SnZnO₃ in #155; PBE+D3(BJ); calculated bandgap: 0.84 eV [expt.: SnZnO3 (R-3): optical gap 3.7 eV (at an unstated temperature, by optical absorption)]
GaInN₂ in #156; r²SCAN; calculated bandgap: 0.66 eV [expt.: In0.5Ga0.5N (alloy, wurtzite, P63mc): band gap 1.75 eV (film, 295 K, optical absorption)]